Q: What does PBEsol give for the sodium ytterbium chloride Na2YbCl4 (I4/mmm, tetragonal)?
A: The atomic volume is 28.6 Å^3/atom.

Q: What does r²SCAN give for Sc3IrGa2Al3 (P-62m)?
A: The atomic volume is 17.6 Å^3/atom.

Q: What does vdW-DF3-opt2 give for La2AuZn intermetallic (Pm, monoclinic)?
A: The atomic volume is 26.7 Å^3/atom.

Q: What does r²SCAN give for the lutetium copper oxide LuCuO2 (R-3m, rhombohedral) (-1% biaxial strain in the (10-10) plane)?
A: The atomic volume is 14.3 Å^3/atom.

Q: What does r²SCAN give for Ru3Rh2Ag intermetallic (P3m1, trigonal)?
A: The atomic volume is 14.2 Å^3/atom.

Q: What does SevenNet-l3i5 (machine-learned potential) give for the sodium copper arsenide Na2CuAs (Cmcm, orthorhombic)?
A: The atomic volume is 21.3 Å^3/atom.

Task: estimate the r²SCAN result for In4Al2P3Sb3 (P3m1) (-0.8% uniaxial strain along [11-20]).
Answer: atomic volume 28.4 Å^3/atom

Task: estimate the SevenNet-0 (machine-learned potential) result for Sn5SeTe4 (R-3m).
Answer: atomic volume 31.9 Å^3/atom

Q: What does PBEsol give for Sn4Si3C (P3m1, trigonal)?
A: The atomic volume is 24.1 Å^3/atom.

Q: What does PBEsol give for Si2Ge3C (Imm2, orthorhombic) (at 10 GPa)?
A: The atomic volume is 16.3 Å^3/atom.

Task: estimate the GFN1-xTB (tight binding) result for ordered Ga0.75Al0.25P0.5As0.5 (P3m1, trigonal) (+0.8% uniaxial strain along [1-100]).
Answer: atomic volume 22.8 Å^3/atom

Q: What does PBEsol give for LaPdGeO (P4/nmm, tetragonal)?
A: The atomic volume is 17.7 Å^3/atom.

Task: estimate the r²SCAN result for Mo (Im-3m) (+1.6% biaxial strain in the (111) plane).
Answer: atomic volume 15.9 Å^3/atom
Experiment gives unstrained Mo (Im-3m) a volume of 15.58 Å³/atom (diffraction).

Task: estimate the HSEsol result for the zirconium molybdenum platinum silicide Zr3MoPt2Si3 (Amm2, orthorhombic).
Answer: atomic volume 16.1 Å^3/atom

Q: What does r²SCAN give for Be3CdS2Se2 (R3m, rhombohedral)?
A: The atomic volume is 18.2 Å^3/atom.

Task: estimate the TM result for the hafnium tantalum phosphide Hf3TaP4 (P3m1, trigonal).
Answer: atomic volume 17.1 Å^3/atom

Task: estimate the PBEsol result for Ta2Nb2CN (P3m1, trigonal) (+1% biaxial strain in the (0001) plane).
Answer: atomic volume 13.7 Å^3/atom

Q: What does r²SCAN give for Be2Sn2P3As (C2) (+2.4% biaxial strain in the (001) plane)?
A: The atomic volume is 21.1 Å^3/atom.

Task: estimate the rVV10 result for SnSTe (P63mc) (+1% uniaxial strain along [1-100]).
Answer: atomic volume 27.8 Å^3/atom

Task: estimate the PBEsol result for CaRu3SnGe (P-6m2).
Answer: atomic volume 18.1 Å^3/atom

Q: What does r2SCAN+D3(BJ) give for P2Te5 (C2/m, monoclinic)?
A: The atomic volume is 29.4 Å^3/atom.

Task: estimate the r²SCAN result for ordered Rb0.5Cs0.5Ag2P (I-4m2, tetragonal).
Answer: atomic volume 32.2 Å^3/atom

Q: What does mBEEF give for LiAuH2 (R-3m) (+1.5% uniaxial strain along [0001])?
A: The atomic volume is 10.7 Å^3/atom.

Q: What does TM give for Ti4TaCo3 intermetallic (P4/mmm, tetragonal) (+1.6% uniaxial strain along [110])?
A: The atomic volume is 14.0 Å^3/atom.